{"compound": "EuH2B2O5", "space_group": "P31m", "method": "r2SCAN", "V/N [A^3/atom]": 8.2}
{"compound": "trigonal SrBe2CrN4", "space_group": "P31c", "method": "r2SCAN", "mass density [g/cm^3]": 3.69, "formation energy with respect to competing phases [meV/atom]": 77, "cohesive energy Ec [eV/atom]": 4.96}
{"compound": "orthorhombic Rb2Hg3Se4", "space_group": "Ibam", "method": "r²SCAN+rVV10", "magnetic moment [μ_B/atom]": 0.00}
{"compound": "tetragonal K2CaTa2O7", "space_group": "I4/mmm", "method": "r2SCAN", "heat of formation [eV/atom]": -2.97}
{"compound": "spinel cobalt(II) orthosilicate", "experimental value": "Co2SiO4 (olivine, Pnma): ordered moment = 3.86 μB (single crystal, for Co, 2.5 K, Co1 site (0,0,0), total moment, single-crystal neutron diffraction)", "method": "r2SCAN", "largest local moment [μ_B]": 2.55}
{"compound": "triclinic K2MnMo2O8", "space_group": "P1", "method": "r²SCAN+U", "V/N [A^3/atom]": 17.1}
{"compound": "spinel cadmium aluminum selenide", "experimental value": "CdAl2Se4 (I-4): volume = 25.20 Å³/atom (diffraction)", "method": "r2SCAN", "V/N [A^3/atom]": 22.9}
{"compound": "Cs4CrAgAs3", "space_group": "Pm", "method": "r²SCAN+rVV10", "mass density [g/cm^3]": 4.85, "formation energy with respect to competing phases [meV/atom]": 16, "cohesive energy Ec [eV/atom]": 2.64}
{"compound": "triclinic Cs4Pb3P4S15", "space_group": "P1", "method": "r2SCAN", "magnetic moment [μ_B/atom]": 0.00}
{"compound": "monoclinic NbMoO4", "space_group": "C2/m", "method": "r²SCAN+D4", "theoretical smallest direct gap [eV]": 0.51}
{"compound": "triclinic Cr2SiO7", "space_group": "P1", "method": "r²SCAN+U", "V/N [A^3/atom]": 12.0}
{"compound": "Ra2ZnSb2", "space_group": "Ibam", "method": "r²SCAN+rVV10", "heat of formation [eV/atom]": -0.97}
{"compound": "rhombohedral Ca2BC2N2(CN)", "space_group": "R3m", "method": "r2SCAN", "mass density [g/cm^3]": 1.88, "formation energy with respect to competing phases [meV/atom]": 613, "cohesive energy Ec [eV/atom]": 5.58}
{"compound": "monoclinic Li9BN4", "space_group": "C2/m", "method": "r2SCAN", "magnetic moment [μ_B/atom]": 0.00}
{"compound": "orthorhombic BaZn2BiSb", "space_group": "Pnma", "method": "HSE06", "theoretical smallest direct gap [eV]": 0.23}
{"compound": "RbBaPt4", "space_group": "Cmmm", "method": "r2SCAN", "V/N [A^3/atom]": 23.5}
{"compound": "Cs2NaCrF6", "space_group": "R-3m", "experimental value": "volume = 17.06 Å³/atom (diffraction)", "method": "r²SCAN+U", "V/N [A^3/atom]": 16.9}
{"compound": "cubic TaPt3", "space_group": "Pm-3m", "method": "PBE", "magnetic moment [μ_B/atom]": 0.00}
{"compound": "hexagonal EuBeP", "space_group": "P-6m2", "method": "r2SCAN", "B0 [GPa]": 76}
{"compound": "hexagonal CrRh", "space_group": "P6_3/mmc", "system": "u: 2.5, j: 0.7, kelvin: 600", "method": "PBEsol+DMFT at 600 K with U = 2.5 eV and J = 0.7 eV, paramagnetic", "theoretical paramagnetic-phase band gap from dynamical mean-field theory [eV]": 0.0, "mass enhancement m*/m from DFT+DMFT": 1.5, "linear specific-heat coefficient γ (DMFT, per f.u.) [mJ/(mol K²)]": 10.0, "largest long-lived local moment along one axis in paramagnetic DMFT [μ_B]": 0.9, "largest equal-time local moment along one axis in DMFT [μ_B]": 2.33}
{"compound": "orthorhombic Rb3Cu2Cl7", "space_group": "Ccce", "method": "HSE06", "heat of formation [eV/atom]": -1.42}
{"compound": "orthorhombic diiron carbide (Fe2C)", "space_group": "Pnnm", "method": "r2SCAN", "V/N [A^3/atom]": 9.5}
{"compound": "monoclinic Ba5As2Te2", "space_group": "C2/m", "method": "HSE06", "theoretical band gap [eV]": 1.50}
{"compound": "Co2NiGa2", "space_group": "I4/mmm", "method": "r2SCAN", "largest local moment [μ_B]": 1.66, "spontaneous magnetization [T]": 0.63, "modulus of the electron spin polarization P(EF) [%]": 50, "energy change from FM to the most stable non-FM ordering [meV per magnetic atom]": 16}
{"compound": "monoclinic CoP2O7", "space_group": "P2_1", "system": "element: Li", "method": "r²SCAN+U", "mean binding energy of lithium in the interstices [eV/atom]": 5.65, "average lithium insertion voltage [V]": 5.65, "relative volume change on filling with lithium [%]": 10.4, "energy of the Li-filled structure relative to competing phases [meV/atom]": 6, "average Li intercalation voltage [V]": 5.65}
{"compound": "monoclinic Cs3HSe2O8", "space_group": "C2/m", "method": "HSE06", "theoretical band gap [eV]": 6.12}
{"compound": "MnNi3H", "space_group": "Pm-3m", "method": "r2SCAN", "magnetic moment [μ_B/atom]": 1.05}
{"compound": "rhombohedral TlSrFe4O7", "space_group": "R3m", "method": "r2SCAN", "heat of formation [eV/atom]": -1.73}
{"compound": "triclinic Sr2CoIrO6", "space_group": "P-1", "method": "r²SCAN+U", "theoretical band gap [eV]": 0.65}
{"compound": "tetragonal PrRe2Os2B4", "space_group": "P-4", "method": "PBE", "shear modulus μ [GPa]": 97, "Young's modulus [GPa]": 258}
{"compound": "tetragonal Mo2CrB2H", "space_group": "P4/mbm", "method": "r2SCAN", "B0 [GPa]": 279}
{"compound": "tetragonal CaGeN", "space_group": "P4/nmm", "method": "r2SCAN", "heat of formation [eV/atom]": -0.78}